Task: estimate the LDA result for the (010) surface of TaNbB2 (Amm2) (6.5 Å film).
Answer: electron work function 4.44 eV

Task: estimate the LDA result for a sheet of NbSSe (P-3m1) (2 layers).
Answer: electron work function 5.93 eV

Q: What does optB88-vdW give for a (10-10) film of PtTe2 (about 14 Å thick)?
A: The electron work function is 5.04 eV.

Q: What does PBE give for a (001) film of TaC (about 9 Å thick, with Zr for the outermost Ta)?
A: The electron work function is 2.95 eV.

Q: What does PBEsol give for the (0001) surface of Re (P63/mmc) (11.2 Å film)?
A: The electron work function is 4.80 eV.
Experiment gives Re (hcp, P63/mmc) a work function of 5.5 eV ((0001) face, highest reported value).

Task: estimate the PBEsol result for the (010) facet of orthorhombic ordered Hf0.5Ti0.5Si (Pmc2_1, No. 26) (5.1 Å film).
Answer: electron work function 4.18 eV

Task: estimate the PBE result for the (101) facet of tetrataenite (NiFe) (6.2 Å film).
Answer: electron work function 4.84 eV

Q: What does RPBE give for a (100)-oriented film of titanium dioxide (about 9 Å thick, with Te for the outermost O)?
A: The electron work function is 4.42 eV.

Task: estimate the r2SCAN result for the (001) facet of C49-titanium disilicide (8.9 Å film).
Answer: electron work function 4.55 eV
In experiments on TiSi2 (Fddd), the work function is 4.1 eV.

Q: What does PBE give for the (100) facet of FeB-type titanium monosilicide (Pnma, No. 62) (6.5 Å film)?
A: The electron work function is 2.97 eV.

Task: estimate the PBEsol result for the (100) facet of D022 NbPd3 (7.9 Å film).
Answer: electron work function 4.56 eV

Task: estimate the PBEsol+D3 result for an ultrathin sheet of rhombohedral AgBiPCl (R3m, No. 160) (1 layer) (remark: doubtful).
Answer: electron work function 3.75 eV

Task: estimate the LDA result for an ultrathin sheet of trigonal hafnium ditelluride (P-3m1, No. 164) (1 layer).
Answer: electron work function 4.90 eV

Task: estimate the rev-vdW-DF2 result for an ultrathin sheet of hexagonal NbSeTe (P6_3mc, No. 186) (4 layers) (remark: doubtful).
Answer: electron work function 5.26 eV

Task: estimate the PBE result for the (100) facet of orthorhombic platinum silicide (11.2 Å film).
Answer: electron work function 5.01 eV
Measurements on PtSi (Pnma) find a work function of 5.4 eV (approximate mid-value of reported values).

Task: estimate the r²SCAN+rVV10 result for an ultrathin sheet of hexagonal tantalum diselenide (P6_3/mmc, No. 194) (3 layers).
Answer: electron work function 5.58 eV
Measurements on TaSe2 (P63/mmc) find a work function of 5.5 eV (film, 4 layers, in-situ ultraviolet photoemission).

Task: estimate the r2SCAN result for the (100) surface of RuIr (C2/m) (17.5 Å film).
Answer: electron work function 5.28 eV

Task: estimate the r2SCAN result for the (11-20) surface of Pb2SnSe3 (P-3m1) (6.4 Å film).
Answer: electron work function 4.05 eV

Task: estimate the PBEsol result for the (0001) surface of hcp Ru (P63/mmc) (6.4 Å film).
Answer: electron work function 5.10 eV
In the lab, the (0001) surface of Ru (P63/mmc) shows a work function of 5.51 eV ((0001) face).

Task: estimate the PBEsol result for an ultrathin sheet of orthorhombic carbon (Fmmm, No. 69) (1 layer) (remark: doubtful).
Answer: electron work function 4.44 eV
When C (graphene monolayer, P63/mmc) is measured, the work function is 4.4 eV (monolayer, UPS).

Q: What does PW91 give for the (110) facet of tetragonal intermetallic CoRuAl2 (P4/mmm, No. 123) (4.1 Å film)?
A: The electron work function is 4.55 eV.

Task: estimate the r²SCAN+SOC result for the (010) facet of orthorhombic PtPdGeSi (Pmc2_1, No. 26) (6.1 Å film).
Answer: electron work function 4.27 eV

Q: What does PBEsol give for a (100) film of IrO2 (about 11 Å thick, with S for the outermost O)?
A: The electron work function is 5.35 eV.

Task: estimate the PBE result for the (10-10) surface of MgSiP2 (R-3m) (5.1 Å film).
Answer: electron work function 4.72 eV